Simulation summary

Compound, Symmetry, Case, Theory, Remark, Volume [Å3/atom], experimental value
ε-iron monosilicide, P2₁3, at 8 GPa, PBE, -, 11, -
MgIn3, Pm-3m, -, r2SCAN, -, 24, -
Li₂Sr₂Mg₂O₅, P3̄m1, -, rigid-ion Morse (force field), -, 12, -
Fe₃GaBi, R3̄m, -1.6% biaxial strain in the (0001) plane, PBE, -, 15, -
Zr2WSiO8, R3m, -, MACE-MPA-0 (machine-learned potential), -, 26, -
TaN (tantalum nitride), P6₃/mmc, -, PET-MAD-S 1.6 (machine-learned potential), -, 11, volume 9.89 Å³/atom (diffraction)
Ge (germanium), -, -, PBEsol, -, 23, "volume 22.64 Å³/atom (298 K, diffraction)"
AlIn₃P₄, P4̄3m, -, r2SCAN, -, 24, -
BaPbTi₂O₆, Amm2, -, PBEsol, -, 13, -
α-LiSiNO, -, -, PBEsol, -, 10, -
rock salt lanthanum antimonide, Fm3̄m, -, PET-OMat-S (machine-learned potential), -, 35, volume 33.93 Å³/atom (diffraction)
Ge₂Si₅, Cm, -, Tersoff (force field), -, 21, -
Pt₃PdZn₄, Pmm2, +0.75% biaxial strain in the (001) plane, SevenNet-l3i5 (machine-learned potential), -, 15, -
W₂GeSi₃, Aem2, -, PBE, -, 14, -
Au (gold), -, -, LDA, -, 17, volume 16.96 Å³/atom (diffraction)
W₄MoN₅, Cm, at 4 GPa, PBE, -, 10, -
ZrTaSiN, R3m, -, MACE-MPA-0 (machine-learned potential), -, 15, -
Al2YScO6, P3m1, -, PBE, -, 11, -
CuCd₂Zn₅O₈, P3m1, -, SevenNet-0 (machine-learned potential), -, 13, -
Sr₂MgIrO₆, Fm3̄m, -2.4% biaxial strain in the (001) plane, PET-OMat-S (machine-learned potential), not the ground state, 12, -
GeSi3C4, P3m1, -1% biaxial strain in the (0001) plane, LDA, -, 10, -
Ge₅Si, I4̄m2, -, PBEsol, -, 22, -
BaAu₂Se₂, I4/mmm, -, PET-OMAD-S (machine-learned potential), -, 23, -
Sb₄TeSe, P3̄m1, +0.75% uniaxial strain along [0001], PBEsol, -, 29, -
FeCo₂NiGe₈, P4/mmm, at 4 GPa, MACE-MPA-0 (machine-learned potential), -, 15, -
CdZnSeTe, R3m, -, Stillinger-Weber (force field), -, 28, -
Ga₂O₃ (gallium(III) oxide), P3₁21, -, PBEsol, -, 13, "Ga2O3 (C2/m): volume 10.44 Å³/atom (273 K, diffraction)"
MoAl₅, P6₃22, -, LAK, -, 15, volume 15.43 Å³/atom (diffraction)
GaBNAs, P6̄m2, -, LDA, -, 16, -
MoCrGe₂S₂, P2/m, -3% biaxial strain in the (001) plane, PET-OMat-S (machine-learned potential), -, 17, -
BaPbSn2O6, Amm2, -0.8% biaxial strain in the (001) plane, PET-OMat-S (machine-learned potential), -, 14, -
Sn₂SO₃, R3̄m, -, r2SCAN, -, 17, -